GeP₄S₇ [P3̄m1] | rev-vdW-DF2 | volume 18.3 Å³ per atom
C₁₄H₁₈Br₂N₂Pd [P1̄] | r²SCAN+D3(BJ) | volume 10.0 Å³ per atom; vs lab value: volume = 10.39 Å³/atom (100 K, diffraction)
AuCdGa₂ [Cmcm] | HSE06 | volume 19.2 Å³ per atom
TbPdAl5 [P4/mmm] | HSE06 | volume 18.2 Å³ per atom
Ga₂CrTeO₈ [Cmmm], biaxially strained by -2.4% in the (001) plane | SevenNet-0 (machine-learned potential) | volume 10.4 Å³ per atom
Al₃B₂Sb₅ [I4̄m2] | SCAN | volume 24.6 Å³ per atom
Nb₂AuC [P6₃/mmc] | PBEsol | volume 14.6 Å³ per atom
BaTaO₃ [P6₃/mmc] | SevenNet-l3i5 (machine-learned potential) | volume 14.6 Å³ per atom
Ba3W2O9 [R-3m] | PET-OMat-S (machine-learned potential) | volume 14.9 Å³ per atom; vs lab value: Ba3W2O9 (R-3c): volume = 14.80 Å³/atom (diffraction)
Ba₂SrCaS₄ [P2/m] | HSE06 | volume 29.0 Å³ per atom
Bi2Te3 [C2/m], at 1.5 GPa | GFN1-xTB (tight binding) | volume 27.1 Å³ per atom; vs lab value: Bi2Te3 (R-3m) at ambient pressure: volume = 33.87 Å³/atom (diffraction)
LiGaSTe [P3m1] | LDA | volume 21.5 Å³ per atom
D0a MoNi₃ | HSE06 | volume 11.4 Å³ per atom; vs lab value: volume = 11.90 Å³/atom (diffraction)
ZrTe₅ [Cmcm], biaxially strained by -2% in the (001) plane | r²SCAN+D3(BJ) | volume 32.7 Å³ per atom
BiNbO₄ [Cmc2₁] | PET-OMat-S (machine-learned potential) | volume 14.7 Å³ per atom; vs lab value: BiNbO4 (P-1): volume = 13.55 Å³/atom (diffraction)
YZrPt6 [P4/mmm] | r²SCAN | volume 16.7 Å³ per atom